SrGeMoO6 (space group P312) / GW (G0W0@PBE) / theoretical band gap 3.46 eV
C1 N1 Nb1 V1 (space group P3m1, no. 156) / GGA-PBE / near-Fermi-level density of states (DOS, window half-width ≈ 0.2 eV) 0.526 states/eV per atom / average v_F 3.463 10⁵ m/s
Cs2 F6 Ni1 Tl1 (space group Fm-3m, no. 225) / LDA / near-Fermi-level density of states (DOS, window half-width ≈ 0.2 eV) 0.299 states/eV per atom / spin polarization near E_F 97.60 % / largest local magnetic moment (spin contribution) 0.876 μB
Au1 Fe1 V6 (space group Pm-3, no. 200), +2.4% shear strain between [110] and [001] / GGA-PBEsol / near-Fermi-level density of states (DOS, window half-width ≈ 0.2 eV) 1.003 states/eV per atom / ΔE vs. the undeformed cell 1.950 meV per atom / σ_shear 1.986 GPa
rutile HfO2 / r²SCAN / cell volume per atom 12.6 Å³/atom; vs measured: HfO2 (P21/c): volume 11.53 Å³/atom (diffraction)
Pb1 S1, isolated sheet / GGA-PBEsol (remark: doubtful) / CBM depth below vacuum 4.60 eV
Ag2TaNbO6 (space group R-3) / MACE-MPA-0 (machine-learned potential) / enthalpy of formation -2.04 eV/atom
Ge1 Pt1 (space group F-43m, no. 216) / GGA-PBE (remark: without LO-TO splitting) / top zone-centre optical mode 221 cm-1
cubic perovskite RbPbI3 / GGA-PBE / lowest q = 0 optical phonon frequency ν_opt (minus sign if imaginary) -29.94 cm-1 / optical birefringence (extraordinary minus ordinary) 0.000
ScFe4Si2 (space group P42/mnm) / GGA-PBE / enthalpy of formation -0.49 eV/atom
C, isolated sheet, -2% uniaxial strain in its plane, at right angles to a shortest lattice vector / r²SCAN / electron work function 4.19 eV
Fe1 Ni1 (space group Fmmm, no. 69), -1% uniaxial strain along [100] / SevenNet-0 (machine-learned potential) / cell volume per atom 11.2 Å³/atom; vs measured: unstrained Fe1 Ni1 (P4/mmm): volume 11.49 Å³/atom (diffraction)
Hg1 Na2 O2 (space group I4/mmm, no. 139), +1.6% biaxial strain in the (001) plane / HSE06@PBE / theoretical band gap 3.20 eV
Li1 O2 Sb1 (space group P4mm, no. 99), -1.6% uniaxial strain along [110] / rev-vdW-DF2 / ΔE vs. the undeformed cell 2.105 meV per atom / σ (uniaxial, tension positive) -2.965 GPa
Ni2 Pd1 Pt1 (space group Cmmm, no. 65) / revPBE / near-Fermi-level density of states (DOS, window half-width ≈ 0.2 eV) 1.521 states/eV per atom / average v_F 2.666 10⁵ m/s / spin polarization near E_F -65.73 % / largest local magnetic moment (spin contribution) 0.779 μB
InGaSb2 (space group Cm), Cm order with 54% unlike pairs / rSCAN (remark: doubtful: it includes the strain energy of another functional's geometry) / enthalpy of formation -0.22 eV/atom